First-principles data

r2SCAN gives monoclinic SSn4Te9Zr in Cm, no. 8 a DOS within ~0.4 eV of E_F of 0.418 states/eV per atom. r2SCAN gives Zr2FeRh in Cmmm a DOS within ~0.2 eV of E_F of 0.598 states/eV per atom, a spin polarisation near the Fermi level of 25.59 % and a largest local spin magnetic moment μ_spin of 1.813 μ_B. r2SCAN predicts that monoclinic HfK2Li2S4 in C2/m, no. 12 has a G_Hill of 26.16 GPa, an E_VRH of 64.69 GPa, a Poisson's ratio (Voigt–Reuss–Hill average) of 0.237, a longitudinal wave velocity of the polycrystalline aggregate of 4.690 km/s and a shear sound speed (polycrystalline) of 2.755 km/s. r2SCAN+D3(BJ) predicts that monoclinic C2H4N4 in P2_1/c, no. 14 (at 0.5 GPa) has a lattice parameter a of 3.590 Å, a unit-cell edge length b of 12.02 Å, a unit-cell parameter c of 9.151 Å, a ρ_calc of 1.415 g/cm³, an average nearest-neighbour interatomic distance of 1.112 Å and a shortest center-to-vertex distance in the H coordination polyhedron of 1.026 Å. Measurements on C2H4N4 (P21/c) find a = 3.787, b = 12.409, c = 9.118 Å (single crystal, 200 K, single-crystal X-ray diffraction, on the paper's own axes). HSE06 predicts that orthorhombic ordered Ga0.5In0.5P0.75As0.25 in Cmm2, no. 35 (P1 order) has a mean atomic volume of 23.5 Å^3/atom. AK13 gives tetragonal AlIn2N4Y in P4/mmm, no. 123 a theoretical bandgap of 0.68 eV. LDA predicts that trigonal AlNaO8W2 in P-3m1, no. 164 (on the lattice of InAlW2O8) has a theoretical bandgap of 4.31 eV. HSE06 gives tetragonal AgAl2LiSe4 in I-42m, no. 121 a theoretical smallest valence-to-conduction band gap at the same k-point of 2.609 eV. SevenNet-0 (machine-learned potential) gives Pt3Cd7 in Im-3m a G_Hill of 14.86 GPa, an E_VRH of 41.68 GPa, a C11 of 102.8 GPa, a C12 of 54.85 GPa, a C44 of 10.68 GPa and a Poisson's ratio (Voigt–Reuss–Hill average) of 0.402. HSE06+BSE predicts that orthorhombic O4Rb3Sb in Imm2, no. 44 has a binding energy of the first direct exciton of 1.631 eV and an excitation energy of the lowest-lying bright excitonic state of 3.019 eV. r2SCAN predicts that a nanosheet of Br2Cd (+2% uniaxial strain in its plane, at right angles to a shortest lattice vector, other dimensions held) has a lowest optical phonon frequency at Γ (imaginary shown as negative) of 74.12 cm-1. LAK gives hexagonal AlCu2Nb in P6_3/mmc, no. 194 a theoretical bandgap of 0.00 eV. PBEsol predicts that cubic Nb in Fm-3m, no. 225 (remark: doubtful: the cell is unstable against strain in DFT) has a C11 of -26.04 GPa, a C12 of 276.6 GPa and a C44 of -63.60 GPa. LDA predicts that trigonal ordered In0.25Sc0.25Al0.5N in P3m1, no. 156 (remark: doubtful: it includes the strain energy of another functional's geometry) has a formation energy from the elements of -1.34 eV atom⁻¹. PBEsol gives rock-salt ZnO in Fm-3m (+0.75% uniaxial strain along [001]) a mean atomic volume of 9.7 Å^3/atom. Measurements on unstrained ZnO (P63mc) find a volume of 11.80 Å³/atom (diffraction). PBEsol+DMFT predicts that triclinic FeO4W in P-1, no. 2 has a max. long-lived d moment (PM state) of 3.787 μ_B and a largest instantaneous d-electron local moment of 3.819 μ_B. PET-MAD-S 1.6+D3(BJ) (machine-learned potential) predicts that tetragonal BaCsFTe in P4/nmm, no. 129 has a lowest optical phonon frequency at Γ (imaginary shown as negative) of 39.03 cm-1. PBEsol+SOC gives hexagonal C2Fe4SeSn in P-6m2, no. 187 a DOS within ~0.2 eV of E_F of 0.795 states/eV per atom, a largest local spin magnetic moment μ_spin of 1.919 μ_B and a maximum on-site orbital magnetic moment (absolute value) of 0.041 μ_B. HSE06 gives monoclinic Bi3SeTe5Tl3 in Cm, no. 8 a formation energy from the elements of -0.34 eV atom⁻¹. PBEsol gives rhombohedral Co2CuIn2 in R3m, no. 160 (on the lattice of Co2Ag2Cu) a magnetic moment of 0.46 μB per atom. PBEsol gives rhombohedral Lu6O12U in R-3, no. 148 (remark: doubtful) an orientationally averaged effective hole mass (harmonic average) of 2.377 m_e. PBEsol predicts that rhombohedral LaMg2O6Ta in R-3, no. 148 (+3% uniaxial strain along [11-20], other dimensions held) has an energy difference ΔE with respect to the unstrained lattice of 9.013 meV atom⁻¹ and a uniaxial stress (tension positive) of 7.706 GPa. HSE06 predicts that rhombohedral AsPZn in R3m, no. 160 (remark: doubtful: it includes the strain energy of another functional's geometry) has a formation energy from the elements of 0.22 eV atom⁻¹. PBEsol gives cubic LuMn6Se8 in Fm-3m, no. 225 (remark: not the ground state) a DOS within ~0.4 eV of E_F of 0.894 states/eV per atom, a spin polarisation near the Fermi level of -64.01 %, a G_Hill of 8.94 GPa, an E_VRH of 25.02 GPa, a C11 of 56.70 GPa and a C12 of 33.86 GPa.